DFT results

## cubic PbHfO3 in Pm-3m, at 8 GPa
GGA-PBE results
calculated bandgap: 2.50 eV
experimental value: PbHfO3 (perovskite, Pbam) at ambient pressure: band gap = 3.4 eV (optical measurement)

## monoclinic Sn$_{2}$GeSiO$_{8}$ in P2/m, monoclinic, -2% isotropic strain within the (001) plane
HSE results
calculated bandgap: 3.60 eV

## In3AlO6 in R3
GGA-PBEsol results
calculated bandgap: 1.71 eV

## tetragonal BaSrTi$_{2}$O$_{6}$ (barium strontium titanium oxide) in P4/mmm, tetragonal
GGA-PBE results
calculated bandgap: 1.74 eV
experimental value: Ba0.5Sr0.5TiO3 (alloy, Pm-3m): optical gap = 3.96 eV (film)

## orthorhombic Fe$_{2}$CuNi$_{5}$ intermetallic in Pmmm, orthorhombic, +0.5% isotropic strain within the (001) plane
GGA-PBE results
calculated bandgap: 0.00 eV

## rhombohedral NaAgCl$_{2}$ (sodium silver chloride) in R3m, rhombohedral
HSE06@PBE results
calculated bandgap: 3.54 eV

## hexagonal K$_{10}$N$_{3}$I in P$\bar{6}$m2, hexagonal, +2.4% strain applied along the [0001] axis
revPBE results
calculated bandgap: 0.00 eV

## YNbO4 in P21/c, +2.4% biaxial strain in the (001) plane, other dimensions held
r²SCAN results
calculated bandgap: 2.56 eV
experimental value: unstrained YNbO4 (C2/c): band gap = 4.1 eV (powder, absorption edge and luminescence excitation)

## hexagonal HfC (hafnium carbide) in P6$_{3}$mc, hexagonal
PBEsol0 results
calculated bandgap: 0.00 eV

## orthorhombic Ga$_{3}$AlN$_{4}$ (gallium aluminum nitride) in Amm2, orthorhombic
LDA results
calculated bandgap: 2.39 eV
experimental value: Al0.25Ga0.75N (alloy, amorphous): optical gap = 4.1 eV (film, from transmission cutoff near 300 nm, UV-visible transmission)

## orthorhombic Hg$_{3}$SeTe$_{2}$ in Imm2, orthorhombic
r²SCAN results
calculated bandgap: 0.00 eV

## SrNbRu2Si2 in P4mm, on the lattice of SrHfRu2Si2
GGA-PBE results
calculated bandgap: 0.00 eV

## tetragonal RuFeIn$_{2}$ intermetallic in P4/mmm, tetragonal, at a pressure of 6 GPa
GGA-PBEsol results
calculated bandgap: 0.00 eV

## orthorhombic ZrSeS in Imma, orthorhombic
GGA-PBEsol results
calculated bandgap: 0.00 eV
experimental value: ZrSeS (alloy, P-3m1): band gap = 1.32 eV (optical absorption)

## rhombohedral Zr$_{2}$PtNiSn$_{2}$ intermetallic in R3m, rhombohedral, -1.5% strain applied along the [1$\bar{1}$00] axis
GGA-PBE results
calculated bandgap: 0.57 eV

## tetragonal W$_{2}$MnFe intermetallic in P4/mmm, tetragonal, in the V$_{2}$MnFe lattice
WC results
calculated bandgap: 0.00 eV

## rhombohedral TiTa intermetallic in R$\bar{3}$m, rhombohedral
rev-vdW-DF2 results
calculated bandgap: 0.00 eV

## monoclinic IrAl$_{7}$ intermetallic in C2/m, monoclinic, at a pressure of 3 GPa
GGA-PBE results
calculated bandgap: 0.00 eV

## monoclinic MgZnSi$_{2}$N$_{4}$ in Pc, monoclinic, at a pressure of 10 GPa
HSE06@PBE results
calculated bandgap: 5.43 eV

## trigonal HgCd$_{3}$S$_{3}$Se in P3m1, trigonal
r²SCAN results
calculated bandgap: 0.52 eV

## orthorhombic HfSnS$_{4}$ (hafnium tin sulfide) in Cmmm, orthorhombic, at a pressure of 3 GPa
GGA-PBE results
calculated bandgap: 0.00 eV

## cubic Ni$_{3}$Pd intermetallic in Fm$\bar{3}$m, cubic, at a pressure of 5 GPa
GGA-PBE results
calculated bandgap: 0.00 eV

## K2NiF4-type Ca$_{2}$SiO$_{4}$ in I4/mmm, tetragonal, +1% isotropic strain within the (110) plane
HSE06@PBE results
calculated bandgap: 6.38 eV

## BiInGa2O6 in R3
WC results
calculated bandgap: 1.80 eV